Computed values

* CaPb2Hf3O9 (space group Cmmm), at 1.5 GPa: r2SCAN meta-GGA longest distance from Hf to its first shell of neighbours 2.062 Å, change in volume -0.812 %
* Ta4ReTe10 (space group Cm), ε_biax = +1% in the (001) plane: rVV10 volume 28 Å³/atom
* ZrTiNbSb (space group I4/mmm): r2SCAN meta-GGA energy of formation -0.4 eV/atom
* Rb3SbF6 (space group R3): r2SCAN+rVV10 volume 20 Å³/atom
* Bi2GeO5 (space group Cmc21): r2SCAN meta-GGA lattice constant a 15.73 Å, lattice constant b 5.521 Å, lattice constant c 5.399 Å, density 8.081 g/cm³, mean distance to the nearest neighbour 1.962 Å, shortest distance from O to its first shell of neighbours 1.734 Å; vs measured: a = 15.667, b = 5.493, c = 5.376 Å (diffraction, on the paper's own axes)
* Pd5PtSn8 (space group P2/m): DFT (PBEsol) density of states within about 0.4 eV of the Fermi level 0.354 states/eV per atom
* Ba2Cu2Cd2Te5 (space group C2/m): PBEsol+D3(BJ) (remark: doubtful: it relaxed to a cell whose proportions differ from the given one's by over 8%) mean electron mass 0.36 m_e
* PbSnSeTe (space group P4mm), -1.5% uniaxial strain along [001]: DFT (PBEsol) (remark: doubtful) energy relative to the unstrained cell 1.827 meV/atom